DFT results

| Crystal | Symmetry | System | Method | Remark | Result | lab value |
|---|---|---|---|---|---|---|
| MgAu3B | #221 | - | DFT (PBEsol) | - | average volume per atom 16.4 Å³/atom | - |
| CaY3 | #187 | - | HISS | - | calculated electronic band gap 0.00 eV | - |
| Ti2N | R-3m | - | r2SCAN meta-GGA | - | average volume per atom 12.5 Å³/atom | Ti2N (I41/amd): volume 12.58 Å³/atom (diffraction) |
| molybdenum triiodide (MoI3) | #12 | - | r2SCAN+rVV10 | - | theoretical density 5.554 g cm⁻³; ⟨dNN⟩ 2.805 Å; lattice parameter a 6.971 Å; cell parameter along the b axis 12.07 Å; c-axis lattice parameter 7.150 Å; lattice angle β of the conventional cell 108.6 deg | - |
| LiInS2 | P-4m2 | - | r2SCAN meta-GGA | - | E_f -1.14 eV/atom | - |
| CaLaYAg | #99 | - | WC | doubtful | mean Fermi velocity ⟨vF⟩ 2.599 10⁵ m/s | - |
| cesium lead bromide (CsPbBr3) | #63 | +3.6% (010) biaxial strain | GLLB-SC | - | calculated electronic band gap 4.44 eV | - |
| Pd6GeSi2 | #189 | - | DFT (PBEsol) | - | elastic stiffness coefficient c33 195.7 GPa; elastic stiffness coefficient c44 102.2 GPa; Poisson's ratio νH in the Hill approximation 0.387; longitudinal sound velocity vl (polycrystalline) 5.079 km/s; polycrystalline transverse sound velocity 2.184 km/s; Debye temperature (elastic) 303.5 K | - |
| Au3NbTe4 | #215 | -1% (110) biaxial strain | r2SCAN meta-GGA | - | strain-induced change in total energy 1.183 meV per atom; direction-averaged in-plane stress σip (positive for tension) -0.615 GPa | - |
| β-MoSi2 | P6222 | - | r2SCAN+D3(BJ) | - | average volume per atom 13.1 Å³/atom | MoSi2 (I4/mmm): volume 13.42 Å³/atom (diffraction) |
| CsRbLi2Hg2Te4 | #35 | - | AM05 | - | average volume per atom 33.9 Å³/atom | - |
| Ba3Ca | #187 | - | HSE06 hybrid DFT | doubtful | mean Fermi velocity ⟨vF⟩ 2.049 10⁵ m/s | - |
| Ta2NbC2Si | #107 | - | DFT (PBEsol) | - | average volume per atom 13.8 Å³/atom | - |
| YZr3N4 | #221 | - | r2SCAN meta-GGA | without LO-TO splitting | highest optical phonon frequency at Γ 554 cm-1 | - |
| VWAl | #107 | - | PBEsol+DMFT | - | largest lasting magnetic moment of any d shell in the paramagnetic regime 0.172 μ_B; maximum instantaneous local moment of a d shell 1.801 μ_B; m*/m_band 1.161 | - |
| SrTlClBr2 | #11 | - | vdW-DF3-opt1 | - | average volume per atom 33.1 Å³/atom | - |